DFT (r2SCAN) run on monoclinic CrCoNiCuH₄ [Cm, No. 8] finished: calculated band gap = 0.00 eV
r2SCAN+rVV10 run on monoclinic CrRuTe₃ [P2/c, No. 13] finished: calculated band gap = 0.00 eV
hybrid DFT (HSE06) run on rhombohedral KLaVWO₆ [R3̄, No. 148] finished: calculated band gap = 1.37 eV
DFT (r2SCAN) run on orthorhombic CoPd₅Si₃ [Amm2, No. 38] finished: calculated band gap = 0.00 eV
hybrid DFT (HSE06) run on monoclinic MgGaAlSnAs₄ [Pc, No. 7] finished: calculated band gap = 1.42 eV
hybrid DFT (HSE06) run on Al3O4(OH) [Cc] finished: calculated band gap = 7.96 eV
DFT (r2SCAN) run on orthorhombic Cu₂PdGeO₅ [Cmc2₁, No. 36] finished: calculated band gap = 0.00 eV
hybrid DFT (HSE06) run on cubic MgAl₂Se₄ [Fd3̄m, No. 227] finished: calculated band gap = 2.56 eV
DFT (r2SCAN) run on triclinic MoCu₃ [P1̄, No. 2] finished: calculated band gap = 0.00 eV
HSE06+D3 run on C2N4Cl2 [P21/c] finished: calculated band gap = 3.00 eV
DFT (r2SCAN) run on cubic LiMnPtSn [F4̄3m, No. 216] finished: calculated band gap = 0.00 eV
r2SCAN+rVV10 run on monoclinic Sc₃Se₄ [C2/m, No. 12] finished: calculated band gap = 0.00 eV
hybrid DFT (HSE06) run on K4Ti2NH2OF15 [P1] finished: calculated band gap = 4.88 eV
hybrid DFT (HSE06) run on orthorhombic LiMgVO₄ [Cmcm, No. 63] finished: calculated band gap = 5.04 eV [observed: band gap = 3.43 eV (powder, UV-Vis diffuse reflectance)]
hybrid DFT (HSE06) run on Y2Cr3S12 [P-1] finished: calculated band gap = 0.81 eV
hybrid DFT (HSE06) run on tetragonal WBO₄ [I4₁/amd, No. 141] finished: calculated band gap = 1.89 eV